Calculated properties

In the lab, MgO2 (Pa-3) shows an optical gap of 4.41 eV (nanostructure, UV-Vis absorption). Calculations on the (110) surface of MgO$_2$ (space group Pa$\bar{3}$) (3.4 Å slab) with hybrid DFT (HSE06) yield a computed band gap E$_g$ of 5.05 eV. Calculations on the (100) surface of ordered PbSe$_{0.4}$Te$_{0.6}$ (space group Immm) (8.9 Å slab) with DFT (r2SCAN) (remark: doubtful: the cells may differ in a second way, such as a distortion that only some of them made, so their differences needn't come from the stated change) yield a computed band gap E$_g$ of 1.13 eV. As measured, WSr2O5 (Pna21) has a band gap of 4.0 eV (powder, UV-vis diffuse reflectance). With LAK, we obtain for WSr$_2$O$_5$ (space group C2) a computed band gap E$_g$ of 4.07 eV. Calculations on a (110) slab of Pt$_4$Ta$_3$ (with a thickness of about 7 Å) with hybrid DFT (HSE06) yield a computed band gap E$_g$ of 0.00 eV. Calculations on Bi$_4$Pd$_8$AgY$_3$ (space group I4/mmm) with MS0 yield a computed band gap E$_g$ of 0.00 eV. With DFT (LDA), we obtain for In$_2$MgSeSTe$_2$ (space group P1) a computed band gap E$_g$ of 1.03 eV. Calculations on a (100) film of TlHF2 (about 9 Å thick (on the ordered crystal's own axes), with Br for the outermost F) with sX-LDA yield a computed band gap E$_g$ of 2.83 eV. Calculations on the (110) surface of Sn$_2$InSb (space group I$\bar{4}$2d) (4.6 Å slab) with mBEEF (remark: doubtful: the gap is so narrow that the bands may be crossed or inverted) yield a computed band gap E$_g$ of 0.11 eV. With hybrid DFT (HSE06), we obtain for Ti3Re8Al (space group P3m1) a computed band gap E$_g$ of 0.00 eV. With HISS, we obtain for V3B4 (space group Immm) a computed band gap E$_g$ of 0.00 eV. With HISS, we obtain for Ge$_5$Si (space group P2$_1$/m) a computed band gap E$_g$ of 1.14 eV. With PBEsol+DMFT, we obtain for the (001) surface of Fe2Ir (space group Cmcm) (6.0 Å film) (remark: not the ground state) a computed band gap E$_g$ of 0.00 eV. With DFT (PBEsol), we obtain for chalcopyrite BeSiAs2 (space group I-42d) a computed band gap E$_g$ of 0.90 eV. Calculations on the (11$\bar{2}$0) surface of MoVN$_2$ (space group P$\bar{6}$m2) (7.0 Å slab) with HSE12s yield a computed band gap E$_g$ of 0.00 eV. Calculations on TaTlSe$_3$ (space group Pnma) with HSE12 yield a computed band gap E$_g$ of 1.12 eV. Calculations on the (100) surface of Sn2Si3C2Ge3 (space group I-4m2) (5.6 Å film) with hybrid DFT (HSE06) yield a computed band gap E$_g$ of 0.00 eV. With r2SCAN+D3(BJ), we obtain for a sheet of InSb3S6 (space group Cmc21) (2 layers) a computed band gap E$_g$ of 1.67 eV. Calculations on the (010) surface of Y6GeTe3Se2 (space group C2/m) (12.4 Å film) with r2SCAN+SOC yield a computed band gap E$_g$ of 0.00 eV. With optB88-vdW, we obtain for a sheet of PtTa2Se6 (space group C2/m) (2 layers) a computed band gap E$_g$ of 0.00 eV. Calculations on the (0001) surface of Pd$_2$TeSe$_6$ (space group P$\bar{3}$1m) (19.4 Å slab) with DFT (LDA) yield a computed band gap E$_g$ of 0.00 eV. Calculations on MgLu2Ge2 (space group P4/mbm) with r2SCAN+SOC yield a computed band gap E$_g$ of 0.00 eV. With HSE12s+SOC, we obtain for the (100) surface of GaAu$_2$BaGe (space group P4/nmm) (4.6 Å slab) a computed band gap E$_g$ of 0.00 eV. With GW (G₀W₀@HSE06), we obtain for ZrAg$_3$KSeS$_3$ (space group R3m) a computed band gap E$_g$ of 2.67 eV. Calculations on BiSnIn$_2$Au$_2$ (space group R3m) with hybrid DFT (HSE06) yield a computed band gap E$_g$ of 0.00 eV. Calculations on BaRu2O6 (space group Pbam) with hybrid DFT (HSE06) yield a computed band gap E$_g$ of 0.00 eV. With HSE12s, we obtain for the (110) surface of CuAu$_2$Sc$_3$ (space group P4/mmm) (4.7 Å slab) a computed band gap E$_g$ of 0.00 eV. Calculations on NiCo$_2$AgF$_8$ (space group Cmmm) with hybrid DFT (HSE06) (remark: not the ground state) yield a computed band gap E$_g$ of 0.00 eV. With hybrid DFT (HSE06), we obtain for the (100) surface of Cd$_3$Mg$_2$Se$_2$Te$_3$ (space group I$\bar{4}$m2) (8.9 Å slab) a computed band gap E$_g$ of 2.40 eV. In experiments on bulk TiB (Pnma), the band gap is 0 eV (a metal, no gap). Calculations on the (100) surface of TiB (space group Cmcm) (8.1 Å slab) with rMS-RPBEl yield a computed band gap E$_g$ of 0.00 eV. With DFT (r2SCAN), we obtain for the (110) surface of CoRuSc$_2$ (space group Fm$\bar{3}$m) (11.0 Å slab) a computed band gap E$_g$ of 0.00 eV. Calculations on VCoSrBaO$_6$ (space group F$\bar{4}$3m) with hybrid DFT (HSE06) (remark: doubtful) yield a computed band gap E$_g$ of 2.55 eV. With hybrid DFT (HSE06), we obtain for the (010) surface of Ga$_2$CuPd$_3$ (space group Ibam) (19.7 Å slab) a computed band gap E$_g$ of 0.00 eV.